Computed values

Formula & Symmetry & System & Method & Remark & Result & measured \\
\hline
NiCuAl2 & P4/mmm & - & PBE & - & bulk modulus 137 GPa & - \\
tetragonal WP(100) surface & I4$_1$md & 4.8-Å-thick slab & PBEsol & - & surface energy 2.6 J/m2 & - \\
hcp Al & - & - & AM05 & - & density of states within about 0.4 eV of the Fermi level 0.420 states/eV per atom; highest zone-centre vibration of the computed cell 321.9 cm⁻¹ & - \\
La4SeSO12 & C2 & - & r²SCAN+rVV10 & doubtful: it includes the strain energy of another functional's geometry & energy of mixing from La2SO6 and La2SeO6 in the C2/c structure 2.444 meV/atom & - \\
rhombohedral HfZrCN & R3m & neutral $\mathrm{V_{Hf}}$ defect, 28 atoms per supercell, pure elements as reference & LDA & doubtful: it includes the strain energy of another functional's geometry & defect formation energy 6.5 eV & - \\
hexagonal diamond Sn(0001) surface & P6$_3$/mmc & 3.9 Å film with H-terminated surfaces & PBE & - & surface energy relative to the bulk and H2 molecules 0.319 J/m² & - \\
CuPt-ordered InGaSb2 & R3m & (11-20) surface, 8.9 Å film & PBE & - & electron affinity 3.7 eV & - \\
RhAl3 & Pm-3m & (111) surface, 11.1 Å film & PBEsol & - & calculated band gap 0.0 eV & - \\
MoSeTe & P-6m2 & neutral Te-on-Mo antisite (next to 6 Se), 24-atom cell, from the pure elements & rVV10 & doubtful: it includes the strain energy of another functional's geometry & defect formation energy 4.8 eV & - \\
In2O3 & C2/m & (100) surface, 5.8 Å film & PBEsol & - & surface energy 0.8 J/m2 & - \\
trigonal ordered InSe$_{0.5}$S$_{0.5}$ & P$\bar{3}$m1 & sheet, N = 3 layers & LDA & doubtful & ionization energy 5.6 eV & - \\
monoclinic ordered Zr$_{0.5}$Ti$_{0.5}$O$_2$(100) surface & C2/m & 10.1-Å-thick slab & PBE+U & - & ionization energy 5.6 eV & - \\
monoclinic ordered Sn$_{2.5}$Ge$_{0.5}$N$_4$ & Pm & - & r²SCAN & - & mean distance from Ge to its 4 nearest neighbours 1.895 Å; mean distance from Sn to its 4 nearest neighbours 2.033 Å & - \\
MnPtSeS$_3$ & - & sheet & WC & - & net moment 0.5 μB/atom & - \\
orthorhombic WP$_2$ & - & - & PBE & - & volume 15 Å³/atom & volume = 14.64 Å³/atom (diffraction) \\
hexagonal ordered NiP$_{0.5}$As$_{0.5}$ & P$\bar{6}$m2 & - & PET-OMat-S (machine-learned potential) & - & elastic constant C44 54.83 GPa; Poisson's ratio (Hill average) 0.355; longitudinal speed of sound in a polycrystal 5.576 km/s; transverse speed of sound in a polycrystal 2.645 km/s; elastic Debye temperature 372.7 K & - \\
tetragonal YPt$_2$Ga$_2$ & I4/mmm & - & PBE & - & density of states within about 0.2 eV of the Fermi level 0.505 states/eV per atom & - \\
γ-Nb4N3 & I4/mmm & (100) surface, 8.7 Å film & PBEsol & - & mean distance to the nearest neighbour 2.118 Å; distance between the film's outermost nuclei 6.966 Å; shortest distance between two atoms 2.058 Å & - \\
monoclinic Li$_5$ReO$_6$ & C2/m & - & PBEsol & - & energy of formation -2.0 eV/atom & - \\
orthorhombic ordered Zr$_{0.5}$Ti$_{0.5}$N(010) surface & Pmmn & 8.9-Å-thick slab & PBEsol & doubtful: it includes the strain energy of another functional's geometry & surface energy 1.6 J/m2 & - \\
tetragonal Cs$_5$Sr$_2$Bi$_3$ & I4/mmm & - & PET-OMat-S+D3(BJ) (machine-learned potential) & - & bulk modulus 14 GPa & - \\
orthorhombic RuPtAuCu(110) surface & Pmm2 & 9.0-Å-thick slab & r²SCAN & - & net moment 0.4 μB/atom & - \\
3C-SiC & F$\bar{4}$3m & - & SevenNet-0 (machine-learned potential) & - & energy of formation -0.3 eV/atom & formation enthalpy = -65.3 kJ/mol (cubic, beta, 298.15 K) \\
orthorhombic VCo$_2$NiSi$_2$ & Pmn2$_1$ & - & MACE-MPA-0 (machine-learned potential) & - & volume 11 Å³/atom & - \\